DFT results

compound, space group, functional, bulk modulus [GPa], experiment
rock-salt MgSe, Fm-3m, LDA, 69, "bulk modulus 62.8 GPa (powder, energy-dispersive X-ray diffraction under pressure)"
TiNbN2, "P-3m1, trigonal", PET-MAD-S 1.6 (machine-learned potential), 244, -
WMoGeSi, "Pmm2, orthorhombic", PBEsol, 213, -
Lu3InC, "Pm-3m, cubic", PET-OMAD-S (machine-learned potential), 89, -
WNbC, "R3m, rhombohedral", SevenNet-l3i5 (machine-learned potential), 208, -
WMoIrCu, Pmm2, PET-OMat-S (machine-learned potential), 257, -
wurtzite BeO, P63mc, PBEsol, 219, bulk modulus 220 GPa (room temperature or extrapolated to static limit)
ScGaPAs, R3m, PET-OMAD-S (machine-learned potential), 64, -
InAlPSb, P3m1, PET-OMAD-S (machine-learned potential), 57, -
Be, "P63/mmc, hexagonal", PBEsol, 124, bulk modulus 109 GPa (298 K)
SrSb, "P-62m, hexagonal", PBEsol, 35, -
Mg4PbGe, "P4/mmm, tetragonal", PET-OMAD-S (machine-learned potential), 42, -